Task: estimate the optB86b-vdW result for GeTe [Imm2, no. 44].
Answer: volume per atom 27 A^3/atom
Measurements on GeTe (Fm-3m) find a volume of 27.16 Å³/atom (diffraction).

Task: estimate the DFT (PBEsol) result for TlBa2PbO6 [Fm-3m].
Answer: volume per atom 16 A^3/atom

Q: What does r2SCAN meta-GGA give for Hf₃N [P6₃/mmc, no. 194]?
A: The volume per atom is 17 A^3/atom.

Task: estimate the r2SCAN meta-GGA result for Th₃Si₄ [P4̄m2, no. 115].
Answer: volume per atom 23 A^3/atom

Q: What does r2SCAN meta-GGA give for NbO2 [P21/c]?
A: The volume per atom is 12 A^3/atom.
As measured, NbO2 (I41/a) has a volume of 11.72 Å³/atom (diffraction).

Q: What does r2SCAN meta-GGA give for Ca3Ta2S8 [P21/c]?
A: The volume per atom is 28 A^3/atom.

Task: estimate the r2SCAN meta-GGA result for KLiGeS2 [P21/m].
Answer: volume per atom 24 A^3/atom

Task: estimate the r2SCAN meta-GGA result for Ga₂ZnCu₂Te₅ [C2, no. 5].
Answer: volume per atom 28 A^3/atom

Task: estimate the r2SCAN meta-GGA result for SnNa₂OTe [Immm, no. 71].
Answer: volume per atom 25 A^3/atom

Task: estimate the DFT (PBEsol) result for HgSc₂C [R3̄m, no. 166].
Answer: volume per atom 17 A^3/atom

Q: What does DFT (PBEsol) give for PtBa₃N [Cmcm, no. 63]?
A: The volume per atom is 28 A^3/atom.

Q: What does r2SCAN+rVV10 give for ZnCs₃H₅ [I4/mcm, no. 140]?
A: The volume per atom is 22 A^3/atom.

Task: estimate the r2SCAN meta-GGA result for AlLa₃C [Pm3̄m, no. 221].
Answer: volume per atom 28 A^3/atom

Task: estimate the r2SCAN meta-GGA result for SnCd₃Na [I4/mmm, no. 139].
Answer: volume per atom 25 A^3/atom

Task: estimate the r2SCAN+rVV10 result for Ta4MoTe2 [I4/mmm].
Answer: volume per atom 21 A^3/atom

Q: What does r2SCAN+rVV10 give for AgSb₂Se₃Cl [P1̄, no. 2]?
A: The volume per atom is 25 A^3/atom.

Task: estimate the vdW-DF-cx result for TlOH [Pnma, no. 62].
Answer: volume per atom 15 A^3/atom

Q: What does r2SCAN meta-GGA give for ZnBN [P3̄m1, no. 164]?
A: The volume per atom is 11 A^3/atom.

Task: estimate the r2SCAN+U result for CoCs₃O₄ [Fmm2, no. 42].
Answer: volume per atom 23 A^3/atom

Q: What does r2SCAN+rVV10 give for SrIrAs [P213]?
A: The volume per atom is 23 A^3/atom.

Task: estimate the optB86b-vdW result for SbSI [C2/m, no. 12].
Answer: volume per atom 32 A^3/atom
Measurements on SbSI (Pnma) find a volume of 29.49 Å³/atom (diffraction).

Q: What does r2SCAN+rVV10 give for YOBr₃ [P2₁, no. 4]?
A: The volume per atom is 25 A^3/atom.

Q: What does r2SCAN meta-GGA give for Tl₂Th [Imma, no. 74]?
A: The volume per atom is 29 A^3/atom.

Task: estimate the r2SCAN meta-GGA result for Sr6PdCd2 [P-62m].
Answer: volume per atom 38 A^3/atom